Calculated properties

Q: What does LAK give for spinel MgIn2O4 in Fd-3m?
A: The theoretical E$_{g}$ (direct) is 2.824 eV.

Task: estimate the HSEsol result for lithium platinate in C2/m.
Answer: theoretical E$_{g}$ (direct) 3.721 eV
Measurements on Li2PtO3 (C2/m) find a band gap of 2.3 eV (UV-visible reflectance).

Task: estimate the BLYP result for Sr$_{2}$ZnO$_{3}$ in Pnma (under biaxial strain of -1% in the (100) plane).
Answer: theoretical E$_{g}$ (direct) 2.925 eV

Q: What does GW (G0W0@r2SCAN) give for MgCdSSe in P3m1 (under biaxial strain of +2% in the (0001) plane)?
A: The theoretical E$_{g}$ (direct) is 2.579 eV.